We ran WC on Ga8P3As3Sb2 (Amm2, No. 38) and found that its calculated width of the largest electronic gap close to E_F is 0.298 eV and its calculated E_gap (HOMO-LUMO) is 0.298 eV.
In experiments on undoped ZnSiAs2 (chalcopyrite, I-42d), the band gap is 1.7 eV (298 K). We ran DFT-PBEsol on a tellurium-on-silicon substitution (TeSi) in chalcopyrite zinc silicon diarsenide (1/10 substitution) and found that its calculated width of the largest electronic gap close to E_F is 0.453 eV and its calculated E_gap (HOMO-LUMO) is 0.453 eV.
Experimentally, undoped ZrSiO4 (body-centred tetragonal, I41/amd) has a band gap of 6.5 eV (approximate experimental value). When an iron-on-zirconium substitution (FeZr) in zirconium(IV) silicate (I41/amd, No. 141) (1/6 substitution) is calculated with DFT-HSE06 (remark: doubtful), the calculated width of the largest electronic gap close to E_F is 3.576 eV and the M_tot per cell is 6 Bohr magnetons.
We ran optPBE-vdW on neutral interstitial oxygen (O_i) in Ge3As2P (C2/m, No. 12) (36-atom supercell) and found that its calculated width of the largest electronic gap close to E_F is 0.660 eV and its calculated E_gap (HOMO-LUMO) is 0.660 eV.
Experimentally, undoped MoO3 (Pnma) has a band gap of 2.8 eV (powder, diffuse reflectance). We ran RS-DDH on a cadmium-on-molybdenum substitution (CdMo) in ε-molybdic anhydride (1/8 substitution) (remark: doubtful) and found that its calculated width of the largest electronic gap close to E_F is 2.240 eV.
We ran DFT-HSE06 on Ga2InAsSb2 (Pm, No. 6) and found that its calculated width of the largest electronic gap close to E_F is 0.299 eV and its calculated E_gap (HOMO-LUMO) is 0.299 eV.
In the lab, Y3Al5O12 (Ia-3d) shows an optical gap of 6.4 eV (garnet, single crystal). We ran DFT-HSE06 on YAG (yttrium aluminium garnet) (Ia-3d, No. 230) and found that its calculated width of the largest electronic gap close to E_F is 6.288 eV and its calculated E_gap (HOMO-LUMO) is 6.288 eV.
When Ag3PSe4 (I-42m, No. 121) is calculated with DFT-r2SCAN, the calculated width of the largest electronic gap close to E_F is 0.611 eV and the calculated E_gap (HOMO-LUMO) is 0.611 eV.
When a gold-on-magnesium substitution (AuMg) in Bi2Mg2RbCs (P4mm, No. 99) (1/8 substitution) is calculated with DFT-r2SCAN, the calculated width of the largest electronic gap close to E_F is 0.575 eV and the calculated E_gap (HOMO-LUMO) is 0.000 eV.
When HgS (P3221) is measured, the band gap is 2.0 eV (red form). When cinnabar (HgS) (P3221) is calculated with HSE06+D3, the calculated width of the largest electronic gap close to E_F is 2.580 eV and the calculated E_gap (HOMO-LUMO) is 2.580 eV.
We ran WC on Ba substituting for Na in NaC (Immm) (1 in 16) and found that its calculated width of the largest electronic gap close to E_F is 3.031 eV and its calculated E_gap (HOMO-LUMO) is 0.000 eV.
We ran GW (G0W0 from r2SCAN) on Rb2CdFCl3 (Immm) and found that its calculated width of the largest electronic gap close to E_F is 6.167 eV and its calculated E_gap (HOMO-LUMO) is 6.167 eV.
We ran DFT-HSE06 on SnCuScS3 (Cmc21, No. 36) and found that its calculated width of the largest electronic gap close to E_F is 1.974 eV and its calculated E_gap (HOMO-LUMO) is 1.974 eV.
When a neutral vacant selenium site (VSe) in CdBa2Se2F2 (P-4m2, No. 115) (28-atom supercell) is calculated with DFT-HSE06, the calculated width of the largest electronic gap close to E_F is 1.356 eV and the calculated E_gap (HOMO-LUMO) is 1.356 eV.
When I substituting for Se in a sheet of SbSeCl (1 in 10) is calculated with DFT (LDA), the calculated width of the largest electronic gap close to E_F is 1.016 eV and the calculated E_gap (HOMO-LUMO) is 0.000 eV.
We ran HSE12s on SnCdCu2S3Se (Cm, No. 8) (remark: doubtful) and found that its calculated width of the largest electronic gap close to E_F is 1.337 eV.